DFT results

uvarovite (Ca3Cr2Si3O12)
functional: r2SCANh
V/N: 11 Å^3/atom
measured: volume 10.79 Å³/atom (diffraction)

scheelite-type lead molybdenum oxide
functional: LDA
bulk modulus B_0: 83 GPa
measured: bulk modulus 67 GPa (scheelite, high-pressure powder x-ray diffraction)

aluminum oxide chloride (Pmmn, #59)
functional: B3LYP
remark: it relaxed far from the starting structure
lattice parameter a: 3.180 Å
unit cell dimension b: 3.627 Å
unit-cell edge length c: 11.140 Å
measured: a = 3.61, b = 3.62, c = 7.67 Å (diffraction, on the paper's own axes)

barium copper sulfide fluoride (P4/nmm, #129)
functional: LAK
lattice parameter a: 4.151 Å
unit-cell edge length c: 9.173 Å
measured: a = 4.123, c = 9.033 Å